{"compound": "H2TaNbO6", "space_group": "R3, rhombohedral", "method": "HSE06@PBE", "theoretical smallest direct gap [eV]": 4.772}
{"compound": "α-quartz GeO2", "method": "PBEsol+D3(BJ)", "theoretical smallest direct gap [eV]": 3.257, "experiment": "band gap 6.6 eV (hexagonal, quartz type)"}
{"compound": "MgZnSn2O6", "space_group": "R3, rhombohedral", "system": "+1% biaxial strain parallel to (11-20)", "method": "HSE06@PBE", "theoretical smallest direct gap [eV]": 3.538}
{"compound": "YScAl2O6", "space_group": "P-3m1, trigonal", "method": "hybrid DFT (HSE06)", "theoretical smallest direct gap [eV]": 5.792}
{"compound": "Hg2Zn6S7Se", "space_group": "P3m1, trigonal", "system": "+1% biaxial strain parallel to (11-20)", "method": "PBE+U", "theoretical smallest direct gap [eV]": 0.757}
{"compound": "alpha-quartz-type GaAsO4", "space_group": "P3121", "system": "+1.6% biaxial strain in the (10-10) plane", "method": "DFT (PBEsol)", "theoretical smallest direct gap [eV]": 3.211}
{"compound": "LiInO2", "space_group": "R-3m, rhombohedral", "method": "DFT (PBE)", "theoretical smallest direct gap [eV]": 2.583}
{"compound": "BaTiO3", "space_group": "Amm2, orthorhombic", "system": "[010] axis strained uniaxially by +1%", "method": "HSEsol", "theoretical smallest direct gap [eV]": 4.464, "experiment": "unstrained BaTiO3 (P4mm): smallest direct gap 3.05 eV (298 K, optical absorption)"}
{"compound": "NaLiBi2Se4", "space_group": "P4mm", "method": "PBEsol+D3", "theoretical smallest direct gap [eV]": 0.169}
{"compound": "HfSn3O6", "space_group": "P4/mmm, tetragonal", "system": "at p = 4 GPa", "method": "revTPSS", "theoretical smallest direct gap [eV]": 1.756}
{"compound": "Mg3Cd3Zn2O8", "space_group": "Pmm2, orthorhombic", "method": "HSE06@PBE", "theoretical smallest direct gap [eV]": 2.720}
{"compound": "γ-Li3PO4", "method": "DFT (LDA)", "theoretical smallest direct gap [eV]": 5.906, "experiment": "band gap 8.0 eV (γ, single crystal)"}
{"compound": "ordered In0.5Ga0.5S", "space_group": "P-6m2, hexagonal", "method": "GW (G0W0@PBE)", "theoretical smallest direct gap [eV]": 1.886}
{"compound": "K5NaS3", "space_group": "P-62m, hexagonal", "method": "rSCAN", "theoretical smallest direct gap [eV]": 1.842}
{"compound": "AlB3N4", "space_group": "P-4m2, tetragonal", "method": "PBE0@PBE", "theoretical smallest direct gap [eV]": 5.532}
{"compound": "Hf3Zr2S3Se7", "space_group": "P3m1, trigonal", "system": "+1.5% biaxial strain parallel to (0001)", "method": "optB88-vdW", "theoretical smallest direct gap [eV]": 1.031}
{"compound": "CsCl", "space_group": "Pm-3m, cubic", "system": "-1.5% biaxial strain parallel to (110)", "method": "AM05", "theoretical smallest direct gap [eV]": 5.407, "experiment": "unstrained CsCl (Pm-3m): band gap 8.3 eV"}
{"compound": "cubic LaAlO3", "system": "-1% biaxial strain parallel to (001)", "method": "HSE06@PBE", "theoretical smallest direct gap [eV]": 5.179, "experiment": "unstrained LaAlO3 (perovskite, R-3c): band gap 5.6 eV"}
{"compound": "AlB7N8", "space_group": "Pmm2", "method": "DFT (LDA)", "theoretical smallest direct gap [eV]": 2.661}
{"compound": "alpha-PtO2", "space_group": "P63mc, hexagonal", "system": "[1-100] axis strained uniaxially by -3%", "method": "PBE+D3(BJ)", "theoretical smallest direct gap [eV]": 1.879}
{"compound": "RbOH", "space_group": "Cmcm, orthorhombic", "system": "shear strain of +3% between the [010] and [001] directions", "method": "DFT (r2SCAN)", "theoretical smallest direct gap [eV]": 3.887}
{"compound": "CuGaSiO4", "space_group": "Cc, monoclinic", "system": "+3% biaxial strain parallel to (001)", "method": "HSE06+D4", "theoretical smallest direct gap [eV]": 2.225}
{"compound": "ordered Cd0.5Hg0.5Br2", "system": "2D form", "method": "hybrid DFT (HSE06)", "theoretical smallest direct gap [eV]": 3.253}
{"compound": "BiCuSeO", "space_group": "P4/nmm, tetragonal", "system": "at p = 10 GPa", "method": "hybrid DFT (HSE06)", "theoretical smallest direct gap [eV]": 1.709}
{"compound": "LaLuO3", "space_group": "P3m1, trigonal", "method": "revPBE", "theoretical smallest direct gap [eV]": 4.505, "experiment": "LaLuO3 (Pnma): optical gap 5.6 eV (at an unstated temperature, on a single crystal)"}
{"compound": "Pb2ScBiO6", "space_group": "P4/mmm, tetragonal", "method": "DFT (r2SCAN)", "theoretical smallest direct gap [eV]": 0.216}
{"compound": "Li2HCl", "space_group": "R-3m", "system": "+3% uniaxial strain along [1-100]", "method": "GW (G0W0@PBEsol)", "theoretical smallest direct gap [eV]": 5.931}
{"compound": "ordered ZnS0.5Te0.5", "space_group": "P3m1, trigonal", "system": "-2.25% uniaxial deformation along [1-100], cell otherwise fixed", "method": "DFT (PBE)", "theoretical smallest direct gap [eV]": 0.211}
{"compound": "PbSnTi2O6", "space_group": "P4/mmm, tetragonal", "system": "same cell size and shape as PbSnZr2O6", "method": "revPBE", "theoretical smallest direct gap [eV]": 1.482}
{"compound": "CdMgSSe", "space_group": "Pmm2, orthorhombic", "method": "DFT (LDA)", "theoretical smallest direct gap [eV]": 1.572}
{"compound": "ScTaO4", "space_group": "Cmc21", "system": "+1.6% biaxial strain in the (100) plane", "method": "DFT (PBEsol)", "theoretical smallest direct gap [eV]": 3.391}
{"compound": "CSiO4", "space_group": "P21, monoclinic", "method": "LDA+U", "theoretical smallest direct gap [eV]": 6.669}